Calculated properties

* BaCu2SeS (space group I4mm): r2SCAN, at 300 K with vibrations equilibrium volume at 300 K (r2SCAN + phonons) 20.78 Å³ per atom
* LaAgO2 (space group R-3m): r²SCAN total (electronic + ionic) dielectric constant 11.5
* W3OsB2 (space group No. 42): r²SCAN magnetic moment 0.00 μB per atom
* CaV2O6 (space group C2/m): r2SCAN+rVV10 average volume per atom 13.4 Å³ per atom
* LiZr2N3 (space group No. 12): HSE06 calculated Eg 1.47 eV
* Bi2MgI2 (space group R-3m), temperature: 300, bands: hse06, doping: 19: r2SCAN's bands fitted to HSE06's (with spin-orbit coupling) bandgap of the input band structure (HSE06 with spin-orbit coupling, negative if the bands overlap) 0.45 eV
* SrNiSn3 (space group No. 107): r²SCAN solar-weighted absorptance of a planar surface 39 %, plasmonic FOM (−Re ε/Im ε) at 633 nm 0.09, 633 nm reflectivity 60 %, visible light transmission (VLT) at 10 nm film thickness 19 %
* BaTm2Se4 (space group No. 62): r2SCAN+rVV10 average volume per atom 27.7 Å³ per atom [measured: volume 27.75 Å³/atom (110 K, diffraction)]
* NaSr3TaO6 (space group R-3c): r²SCAN calculated density 5.83 g cm⁻³, energy above the lowest-energy combination of other phases -42 meV atom⁻¹, energy of cohesion 5.91 eV/atom
* TiMo2Ga (space group No. 225): LDA ΔHf 0.04 eV/atom
* B2 ZrPt: r²SCAN calculated density 12.74 g cm⁻³, energy above the lowest-energy combination of other phases 231 meV atom⁻¹, energy of cohesion 6.66 eV/atom, density of states at the Fermi level 0.94 per eV per atom
* thallium oxychloride (space group No. 166): r2SCAN+rVV10 calculated density 7.53 g cm⁻³, energy above the lowest-energy combination of other phases -2 meV atom⁻¹, energy of cohesion 3.06 eV/atom
* AgHg2SbBr2 (space group No. 122): r2SCAN, averaged at 300 K average hole effective mass 1.32 m_0
* Sc3Be4Si2B2 (space group No. 139): PBEsol average volume per atom 11.9 Å³ per atom
* tungsten dioxydibromide (space group No. 9): r2SCAN+rVV10 calculated density 5.63 g cm⁻³, energy above the lowest-energy combination of other phases -28 meV atom⁻¹, energy of cohesion 4.97 eV/atom
* KGeIF2 (space group No. 11): r2SCAN+rVV10 maximum phonon frequency ω_max at the Gamma point (no NAC) 551 cm-1, frequency of the most intense Raman mode in the 120–400 cm⁻¹ range 181 cm-1, Raman scattering efficiency of the strongest peak in the 120–400 cm⁻¹ range 79.4 10⁻⁹ per cm and steradian, total Raman scattering efficiency in the 120–400 cm⁻¹ range (excluding LO modes) 105.2 10⁻⁹ per cm and steradian, area of the dominant Raman band in the 120–400 cm⁻¹ window normalised to the whole-spectrum area 3 %